First-principles data

formula; symmetry; system; method; remark; result; expt.
orthorhombic Hg3K3Rb3TeSe2; Imm2; -; HSE06 hybrid DFT; doubtful: it includes the strain energy of another functional's geometry; energy of mixing from RbKHgTe and RbKHgSe in the F-43m structure -0.155 meV/atom; -
GaMn2C MAX phase; -; -; r²SCAN+SOC; -; "density of states within about 0.2 eV of the Fermi level 0.381 states/eV per atom; largest spin moment on one atom 2.676 μB; largest orbital moment on one atom, in size 0.013 μB"; GaMn2C (P63/mmc): ordered moment 1.51 μB (film, 150 nm, for Mn, 300 K, neutron diffraction)
hcp indium metal; -; relaxed from Cmcm; GGA-PBEsol; -; "density of states within about 0.2 eV of the Fermi level 0.454 states/eV per atom; mean Fermi velocity 13.72 10⁵ m/s; shear modulus (Hill average) 3.17 GPa; Young's modulus (Hill average) 9.28 GPa; Poisson's ratio (Hill average) 0.464; longitudinal speed of sound in a polycrystal 2.528 km/s"; "In (I4/mmm): shear modulus 3.7 GPa, Young's modulus 10.8 GPa (annealed), longitudinal speed of sound 2.56 km/s (polycrystal, 293 K); In (tetragonal): Poisson's ratio 0.45 (polycrystal, derived from measured elastic moduli)"
orthorhombic MoSnTe4; Pmmn; -; rVV10; -; "density of states within about 0.4 eV of the Fermi level 0.673 states/eV per atom; shear modulus (Hill average) 13.92 GPa; Young's modulus (Hill average) 36.85 GPa; Poisson's ratio (Hill average) 0.323"; -
rhombohedral ScTlF6; R-3; pressure: 15 GPa; HSE06 hybrid DFT; -; change in volume -31.38 %; -
monoclinic ZnC2N2S2; C2/m; -; HISS; -; computed band gap 4.95 eV; -
orthorhombic SrKI3; Cmcm; pressure: 2 GPa; r2SCAN meta-GGA; -; "lowest optical phonon at the zone centre (negative if imaginary) 22.11 cm⁻¹; mean electronic relative permittivity 3.400; long-wavelength refractive index (mean over directions) 1.844"; -
rhombohedral GaS (gallium monosulfide); R-3m; -1.5% [0001] uniaxial strain, lateral dimensions fixed; rev-vdW-DF2; -; computed band gap 1.30 eV; GaS (3-layer polytype, R-3m): band gap 2.55 eV (film, room-temperature photoluminescence)